First-principles data

Crystal	Symmetry	System	Theory	Remark	Result	experiment
NiO4V	C2/m	+1.5% [010] uniaxial strain	r2SCAN	-	mean density of states in a window of roughly ±0.4 eV centred on EF 0.199 states/eV per atom; spin polarisation near the Fermi level 95.80 %; highest spin moment of any atom 0.932 μB; elastic strain energy 1.607 meV per atom; uniaxial stress (tension positive) 3.353 GPa	-
Ga4Al3P4As3	Imm2	-	r2SCAN	-	bulk modulus 82 GPa	-
N6Zn	C2	(010) plane strained biaxially by +1.6%	HSE06	-	calculated lowest direct band-gap energy E_dir 5.131 eV; directional harmonic mean hole mass ⟨1/mh*⟩⁻¹ 1.917 m0; elastic strain energy 0.304 meV per atom; average in-plane stress (tensile positive) 0.459 GPa	-
Co2Fe2Si	R-3m	-	PET-OMat-S (machine-learned potential)	-	atomic volume 11.1 Å³/atom	-
MnAu2Sn	Fm-3m	-	HSE06	-	net magnetization 1.10 μB/atom	-
Cu2La2PbSn	P-6m2	(0001) plane strained biaxially by -1.6%	PBEsol	-	mean density of states in a window of roughly ±0.2 eV centred on EF 0.397 states/eV per atom; elastic strain energy 6.201 meV per atom; average in-plane stress (tensile positive) -2.537 GPa	-
Co7Al	Fm-3m	+2.25% biaxial strain in the (001) plane	MEAM (force field)	-	elastic strain energy 6.443 meV per atom; average in-plane stress (tensile positive) 3.675 GPa	-
Ge2Hf2SiTi3Zr	Amm2	-	MACE-MPA-0 (machine-learned potential)	-	heat of formation -0.77 eV per atom	-
ZrCoGa5	P4/mmm	-	PBEsol	-	heat of formation -0.48 eV per atom	-
CaNiO3	Pm-3m	-	MACE-MPA-0 (machine-learned potential)	without LO-TO splitting	highest Γ-point phonon frequency 489 cm-1	-
Al6Co8InSi	Fmmm	FM	r2SCAN	doubtful: it includes the strain energy of another functional's geometry	heat of formation -0.41 eV per atom	-
IrNb3	Pm-3n	-	r2SCAN	-	mean density of states in a window of roughly ±0.2 eV centred on EF 0.602 states/eV per atom; G_Hill 110.9 GPa; modulus of elasticity (Hill average) 287.5 GPa; second-order elastic constant C11 446.9 GPa; second-order elastic constant C12 129.1 GPa; second-order elastic constant C44 86.87 GPa	-
Fe5Pt3	P4/mmm	-	r2SCAN	-	mean density of states in a window of roughly ±0.2 eV centred on EF 0.785 states/eV per atom; spin polarisation near the Fermi level -67.15 %; highest spin moment of any atom 3.083 μB	-
AuCs4O2RbS	P4/mmm	-	r2SCAN	-	calculated band-gap energy 1.46 eV	-
PtSe3TeV	Cm	-	HSE06+D3(BJ)	-	highest spin moment of any atom 1.374 μB	-
chrome carbide	Cmcm	+3% biaxial strain in (001), no Poisson relaxation	r2SCAN	-	calculated band-gap energy 0.00 eV	unstrained Cr3C2 (Pnma): band gap 0 eV (metallic, no gap)
Ca2Cu3As	R-3m	-	WC	doubtful: it includes the strain energy of another functional's geometry	heat of formation -0.31 eV per atom	-
CsF6ScZn	P312	-	HSE06	doubtful: it includes the strain energy of another functional's geometry	heat of formation -3.36 eV per atom	-
ordered PbS0.25Se0.5Te0.25	C2/m	+1.5% biaxial strain in (001), no Poisson relaxation	PBEsol	-	calculated band-gap energy 0.40 eV	-
CrNi6Y	P4/mmm	-	PBEsol	-	bulk modulus 172 GPa	-
GdSc2ZnN	P4/mmm	-	PBEsol+SOC	-	net magnetization 1.48 μB/atom	-
Cu4NiS5	I-4	-	PBEsol	-	heat of formation -0.26 eV per atom	-
Ag2MgS4Sn	P-42m	-	HSE06	doubtful: it includes the strain energy of another functional's geometry	heat of formation -0.63 eV per atom	-
CsNa2BiSe4	I-42m	-	r2SCAN	-	effective mass of electrons 0.77 m0	-
OZr3	R-3c	-	r2SCAN	-	cell parameter a 5.657 Å; c-axis lattice parameter 15.58 Å; ρ 6.684 g cm⁻³; mean NN distance 2.270 Å; d_min(Zr–first shell) 2.270 Å; maximum distance from Zr to its first-shell neighbors 2.270 Å	a = 5.63, c = 15.592 Å (diffraction)
Co4Ir2TaV3	Amm2	-	r2SCAN	-	atomic volume 12.5 Å³/atom	-
C2FeSc	Amm2	keeping the ErFeC2 lattice	PBEsol+SOC	-	net magnetization 0.18 μB/atom	-
ZrW3	Immm	-	PET-OMAD-S (machine-learned potential)	without LO-TO splitting	highest Γ-point phonon frequency 256 cm-1	-
ordered Mg0.5Zn0.5La2Ag	R-3m	-0.5% [0001] uniaxial strain	PBEsol	-	calculated band-gap energy 0.00 eV	-
HfGeO4	P-4m2	-	SCAN	doubtful	directional harmonic mean hole mass ⟨1/mh*⟩⁻¹ 1.624 m0	-
L12-ordered Au3Cu	-	(110) plane strained biaxially by +1%	r2SCAN	-	ρ 16.70 g cm⁻³; mean NN distance 2.801 Å; d_min(Cu–first shell) 2.801 Å; maximum distance from Cu to its first-shell neighbors 2.866 Å; strain perpendicular to the (110) plane -1.314 %	-
Cd5OTe4	I-4m2	-2.4% [001] uniaxial strain	PBEsol	-	atomic volume 29.1 Å³/atom	-